Hf₂TiO₆ [C2/c], (201) face by r2SCAN meta-GGA => surface energy γ 1.30 J/m^2
Cs₁₂K₃Au₄ [Im-3m] by r2SCAN meta-GGA => G 2 GPa, modulus of elasticity in tension 5 GPa
Ag₂SiS₃ [P2₁/c] by G₀W₀@r2SCAN (with r2SCAN's spin-orbit coupling added) => theoretical lowest direct energy gap at the G0W0 level including spin–orbit interaction 2.83 eV, theoretical energy of the minimum direct gap above Eg in G₀W₀ with SO coupling 0.20 eV
CaSnTeO₆ [P312] by HSE06 hybrid DFT => theoretical VBM–CBM gap 4.58 eV
Pb₃O₄ [Pbam] by r2SCAN meta-GGA => mean atomic volume 17.0 Å3/atom [measured: Pb3O4 (P42/mbc): volume = 18.20 Å³/atom (293 K, diffraction)]
huntite CaMg₃(CO₃)₄, temperature: 300 by HSE06 hybrid DFT => HSE06 κph(300 K) along the crystallographic c axis from the Peierls–Boltzmann equation 4.30 W m-1 K-1
CaLa₂Bi₂ [I4/mmm] by r2SCAN meta-GGA => B0 46 GPa
AgCuHgGeSe₄ [I-4] by r2SCAN+rVV10 => theoretical density 6.47 g/cm^3, energy relative to competing phases 12 meV per atom, cohesive energy of the solid 3.12 eV/atom, total DOS at the Fermi energy 0.00 per eV per atom